Simulation summary

According to r²SCAN, a randomly substituted solid solution of Co2Fe0.75V0.25Al [Fm-3m, #225] has a volume of 11.4 Å³/atom.

According to r²SCAN, Hf2Ni5P3 [Cmc21, #36] has a volume of 12.7 Å³/atom.

At the r2SCAN+rVV10 level, Cs3Pr2PmS6 [C2/m] shows a volume of 31.1 Å³/atom.

When LiNbO3 (R3c) is measured, the volume is 10.63 Å³/atom (293 K, diffraction). According to r²SCAN, ferroelectric LiNbO3 [R3c] has a volume of 10.6 Å³/atom.

At the r2SCAN+U level, double perovskite Ca2CoReO6 shows a volume of 11.6 Å³/atom.

In experiments on CuScO2 (R-3m), the volume is 12.75 Å³/atom (diffraction). According to r²SCAN, 3R-copper scandium oxide has a volume of 12.7 Å³/atom.

At the r²SCAN level, a randomly substituted solid solution of Cu2Zn0.5Fe0.5GeSe4 [I-42m, #121] shows a volume of 21.7 Å³/atom.

According to r2SCAN+rVV10, SnH2F4 [Cc, #9] has a volume of 13.0 Å³/atom.

According to r2SCAN+rVV10, BaTe2F10 [C2/c] has a volume of 14.7 Å³/atom.

According to r2SCAN+rVV10, a randomly substituted solid solution of Pd0.25Pt0.75Te2 [P-3m1, #164] has a volume of 24.9 Å³/atom.

At the r2SCAN+rVV10 level, PtSiBi [R-3m, #166] shows a volume of 21.4 Å³/atom.

According to r²SCAN, a random alloy of Ga0.745Al0.255As [F-43m] has a volume of 22.8 Å³/atom.

According to r2SCAN+rVV10, Sr2PdZn [R3m, #160] has a volume of 32.7 Å³/atom.

At the r2SCAN+rVV10 level, a random alloy of PtSe1.486S0.514 [P-3m1] shows a volume of 20.7 Å³/atom.

According to r²SCAN, a randomly substituted solid solution of PdSb0.75Te0.25 [P63/mmc, #194] has a volume of 20.9 Å³/atom.

According to r2SCAN+U, a random alloy of Ni0.5Zn0.5WO4 [P2/c] has a volume of 10.8 Å³/atom.

Experiment gives TeOF2 (P21) a volume of 15.07 Å³/atom (diffraction). According to r²SCAN, TeOF2 [P21, #4] has a volume of 15.3 Å³/atom.

At the r2SCAN+U level, Sn2MoO6 [P42/mnm] shows a volume of 11.9 Å³/atom.

At the r²SCAN level, CaLa2O4 [Pnma, #62] shows a volume of 15.8 Å³/atom.

According to r2SCAN+rVV10, RbTlPbS2 [C2/m, #12] has a volume of 32.5 Å³/atom.

Experiment gives MoO3 (Pnma) a volume of 12.68 Å³/atom (diffraction). According to r2SCAN+rVV10, molybdenum trioxide-II [P21/m, #11] has a volume of 12.3 Å³/atom.

At the r²SCAN level, a randomly substituted solid solution of Ti3Ga0.5Ge0.5C2 [P63/mmc, #194] shows a volume of 12.4 Å³/atom.

According to r²SCAN, a randomly substituted solid solution of Hf0.75Mn0.25CoGe [Pnma, #62] has a volume of 14.8 Å³/atom.

According to r2SCAN+rVV10, La3N2 [P-3m1, #164] has a volume of 23.0 Å³/atom.

At the r2SCAN+rVV10 level, CuAsS2 [Pnma, #62] shows a volume of 18.9 Å³/atom.

According to r²SCAN, AgZn2GaSe4 [I-42m, #121] has a volume of 23.8 Å³/atom.

At the r2SCAN+rVV10 level, CaPbBr4 [C2/m, #12] shows a volume of 33.7 Å³/atom.

At the r2SCAN+rVV10 level, MnIn2Se2S2 [R3m, #160] shows a volume of 24.8 Å³/atom.

According to r²SCAN, a randomly substituted solid solution of Bi0.625Gd0.375VO4 [I41/amd, #141] has a volume of 14.1 Å³/atom.

At the r²SCAN level, a randomly substituted solid solution of Sc0.5Ti0.5Rh3 [Pm-3m, #221] shows a volume of 14.4 Å³/atom.

At the r²SCAN level, a randomly substituted solid solution of Ti0.25Ru0.75O2 [P42/mnm, #136] shows a volume of 10.5 Å³/atom.

According to r²SCAN, a random alloy of MgSiP0.733As1.267 [I-42d] has a volume of 22.4 Å³/atom.